HfZrSnS6 (R3) by DSH -> calculated bandgap energy 1.5 eV
Ga4PAsSb2 (P-4m2) by HSE -> calculated bandgap energy 0.7 eV
double perovskite MgLa2GeO6, +3% uniaxial deformation along [11-20], cell otherwise fixed by HSE12+SOC -> calculated bandgap energy 6.4 eV
Ta2Ge (I4/mmm) by HISS -> calculated bandgap energy 0.0 eV; vs measured: Ta2Ge (phase not stated): band gap = 0 eV (a metal, no gap)
TiPTe (Immm) by HSE -> calculated bandgap energy 0.0 eV
ScPdCuZn (F-43m) by HSE03+SOC -> calculated bandgap energy 0.0 eV
Mg3STe2 (P-3m1), ε_biax = +1% in the (10-10) plane by HSE -> calculated bandgap energy 1.0 eV
zinc-blende GaN (F-43m), +3% biaxial strain in the (110) plane by HSE -> calculated bandgap energy 2.5 eV; vs measured: unstrained GaN (zincblende, F-43m): band gap = 3.27 eV (direct)
ordered CdS0.6Se0.4 (I-4m2), +1% [001] uniaxial strain by DD-RSH-CAM -> calculated bandgap energy 2.1 eV
Hf4TaNbC6 (C2/m) by SOGGA11 -> calculated bandgap energy 0.0 eV
MgYCu2 (Fm-3m), on the lattice of MgScCu2 by HSE -> calculated bandgap energy 0.0 eV
VCuPd2 (I-4m2) by HSE12s -> calculated bandgap energy 0.0 eV
Ba3NP (P63/mmc) by HISS -> calculated bandgap energy 1.8 eV
ordered Cd0.5Zn0.5Se (P-4m2), (001)-plane biaxial strain: +2%, cell clamped out of plane by rMGGAC -> calculated bandgap energy 2.0 eV; vs measured: unstrained Cd0.5Zn0.5Se (alloy, F-43m): band gap = 2.1 eV (experimental value quoted from Adachi's 2009 compilation)
MgAg2SiSe4 (I-4) by DD-RSH-CAM -> calculated bandgap energy 2.6 eV
AgLaY (Cmcm), constrained to the MgLaY lattice by revTPSS -> calculated bandgap energy 0.0 eV